{"compound": "Y2Nb2O7", "space_group": "Fd-3m", "method": "DFT (r2SCAN)", "bulk modulus [GPa]": 190}
{"compound": "MgTi₂O₄", "space_group": "Imm2", "method": "r²SCAN+U", "bulk modulus [GPa]": 123}
{"compound": "ThZr3Ir4", "space_group": "Pmm2", "method": "DFT (r2SCAN)", "bulk modulus [GPa]": 170}
{"compound": "Re₂MnB₂", "space_group": "P-3m1", "method": "DFT (r2SCAN)", "bulk modulus [GPa]": 233}
{"compound": "Cu₅In₂Ga₃S₁₀", "space_group": "I-4", "method": "DFT (r2SCAN)", "bulk modulus [GPa]": 80}
{"compound": "Sr₂RhO₅", "space_group": "P2₁2₁2₁", "method": "DFT (r2SCAN)", "bulk modulus [GPa]": 91}
{"compound": "V₂O₅ (vanadia)", "space_group": "P2₁/m", "system": "ISPIN = 1", "method": "r²SCAN+rVV10", "bulk modulus [GPa]": 53, "experiment": "V2O5 (Pmmn): bulk modulus 50 GPa"}
{"compound": "Sc₂Hf₂Mn₆NiAl", "space_group": "P-3m1", "method": "DFT (r2SCAN)", "bulk modulus [GPa]": 90}
{"compound": "Mo₉O₂₆", "space_group": "P2/c", "method": "r²SCAN+U", "bulk modulus [GPa]": 99}
{"compound": "LiScRhBi", "space_group": "F-43m", "method": "DFT-PBEsol", "bulk modulus [GPa]": 104}
{"compound": "Cr5Te6", "space_group": "P-31m", "method": "DFT (r2SCAN)", "bulk modulus [GPa]": 58}
{"compound": "Na₂HgTe₂", "space_group": "I-42d", "method": "r²SCAN+rVV10", "bulk modulus [GPa]": 26}
{"compound": "CaLa2MoO6", "space_group": "P21/c", "method": "DFT (r2SCAN)", "bulk modulus [GPa]": 148}
{"compound": "HfFe₃Co₄", "space_group": "Im-3m", "method": "DFT (r2SCAN)", "bulk modulus [GPa]": 184}
{"compound": "CuF₂·2H₂O", "space_group": "Pna2₁", "method": "DFT (r2SCAN)", "bulk modulus [GPa]": 26}
{"compound": "β-boric oxide", "method": "DFT (r2SCAN)", "bulk modulus [GPa]": 174, "experiment": "bulk modulus 169.9 GPa (XRD equation of state)"}